Simulation summary

With hybrid DFT (HSE06), we obtain for the (0001) surface of Au6Zn8Ga in R-3 (10.7 Å film) a theoretical bandgap of 0.00 eV. Calculations on VNb2N3 in R32, rhombohedral with LAK yield a DOS near EF (about ±0.4 eV) of 0.140 states/eV per atom. Calculations on an atomically thin sheet of ZrSe2Cl2 with hybrid DFT (HSE06) yield a theoretical maximum bandgap in the neighbourhood of the Fermi energy of 2.357 eV and a theoretical electronic gap between occupied and empty levels of 2.357 eV. Calculations on langasite-type Ca3Ga3Si2TaO14 with hybrid DFT (HSE06) yield a theoretical maximum bandgap in the neighbourhood of the Fermi energy of 5.881 eV and a theoretical electronic gap between occupied and empty levels of 5.881 eV. Calculations on a (010)-oriented MgCa5S6 surface in C2/m, monoclinic (thickness t = 17.7 Å) with DFT (r2SCAN) yield an IP of 4.54 eV. With PET-MAD-S 1.6 (machine-learned potential), we obtain for Al3CuPd2 in P4/mmm, tetragonal a Voigt–Reuss–Hill shear modulus of 55.56 GPa, an isotropic Young's modulus in the Voigt–Reuss–Hill (VRH) scheme of 146.9 GPa, a c11 of 167.7 GPa, a c12 of 122.6 GPa, a c13 of 120.0 GPa and a c33 of 177.8 GPa. With DFT (PBEsol), we obtain for the (001) surface of V2MoGe6 in C222 (13.2 Å film) a DOS near EF (about ±0.2 eV) of 0.698 states/eV per atom, a degree of spin polarisation around EF of -0.19 % and a maximum atom-resolved spin moment of 1.240 μB. Calculations on the (100) surface of Sc3SnO in P4/mbm (9.2 Å film) with hybrid DFT (HSE06) yield a vacuum work function of 2.62 eV. Calculations on the point defect Ru_Fe (site 1 of 4) in Fe4Mn3 in R3m, rhombohedral (x_Ru = 6.25%) with DFT (r2SCAN) (remark: not the ground state; doubtful: the cells may be in different spin or electronic states, so their differences needn't come from the stated change) yield a DOS near EF (about ±0.4 eV) of 0.810 states/eV per atom. With hybrid DFT (HSE06), we obtain for BiAgPd4Ni2 in P4/mmm, tetragonal a theoretical bandgap of 0.00 eV. With TM, we obtain for the neutral point defect Hf_Ru in Ru3HfC in Pm-3m, cubic (40-atom simulation cell, with respect to the elemental phases) (remark: doubtful: it includes the strain energy of another functional's geometry) a defect formation energy of 1.04 eV. Calculations on PbSiGe6 in I-4, tetragonal with DFT (r2SCAN) yield a ρ_calc of 5.727 g cm⁻³, an average nearest-neighbor distance of 2.473 Å, a cell length a of 5.795 Å, a unit cell dimension c of 11.59 Å, an average distance between Si and its 4 nearest neighbours of 2.433 Å and an average distance between Pb and its 4 nearest neighbours of 2.673 Å. With DFT (r2SCAN), we obtain for Hf substituting for Ti in TiWCo4 in P-6m2 (1 in 6) a cell length a of 4.735 Å, a unit cell dimension c of 7.698 Å, an average of the 16 shortest interatomic distances from the doping site of 2.832 Å and an atomic volume change ΔΩ/Ω0 of 0.879 %. With DFT (LDA), we obtain for Rb2Tl4TaNbSe8 in P-42m (remark: doubtful: the cell and its end members may not have kept one structure) an alloy formation enthalpy from the I-42m parent compounds RbTl2NbSe4 and RbTl2TaSe4 of 0.057 meV/atom. With hybrid DFT (HSE06), we obtain for the neutral point defect v_In (site 4 of 7) in GaIn7P7As in Pm, monoclinic (supercell size: 32 atoms) a theoretical maximum bandgap in the neighbourhood of the Fermi energy of 0.878 eV and a theoretical electronic gap between occupied and empty levels of 0.000 eV. Calculations on Ba4PbSn3O12 in Im-3m with hybrid DFT (HSE06) yield a theoretical electronic gap between occupied and empty levels of 1.583 eV. With r²SCAN+SOC, we obtain for the neutral point defect Zr_W (site 2 of 2) in W3Zr3N4 in C2, monoclinic (supercell size: 30 atoms) a DOS near EF (about ±0.4 eV) of 0.374 states/eV per atom. Calculations on a (11-20)-oriented GaAuS2 surface in R-3m, rhombohedral (thickness t = 5.4 Å) with r²SCAN+D3(BJ) (remark: doubtful: the cell's symmetry or starting geometry may have kept it from a lower structure) yield an EA of 4.45 eV. With r²SCANh, we obtain for the neutral point defect Pd_Te in PdCs2SeTe in Imm2, orthorhombic (supercell size: 35 atoms) a theoretical maximum bandgap in the neighbourhood of the Fermi energy of 1.579 eV and a theoretical electronic gap between occupied and empty levels of 1.579 eV. Calculations on the point defect W_Mo in Cr3Si-type PtMo3 (site fraction 1/24) with BLYP (remark: doubtful: it includes the strain energy of another functional's geometry) yield a substitution energy E_sub of 0.15 eV. Calculations on GaInNi4Zr2 in P-3m1, trigonal with MACE-MPA-0 (machine-learned potential) yield a c44 of 60.59 GPa, a Poisson's ratio νH in the Hill approximation of 0.313, a longitudinal sound speed in the polycrystalline material of 5.352 km s⁻¹, a transverse wave speed cT in a polycrystalline solid of 2.791 km s⁻¹ and a Debye temperature ΘD from the average sound velocity of 372.8 K. With revPBE0, we obtain for Ag2CdGeS4 in Pna21 a theoretical maximum bandgap in the neighbourhood of the Fermi energy of 2.800 eV and a theoretical electronic gap between occupied and empty levels of 2.800 eV. Measurements on it find an optical gap of 2.32 eV (at an unstated temperature, by diffuse reflectance spectroscopy). With MACE-MPA-0 (machine-learned potential), we obtain for a (110)-oriented Pd2ScLa surface in P4/mmm, tetragonal (thickness t = 7.2 Å) a surface energy σ of 0.75 J/m2. With HISS, we obtain for a (010)-oriented BeMgSe2 surface in Cm, monoclinic (thickness t = 7.7 Å) a theoretical min. direct gap of 4.454 eV.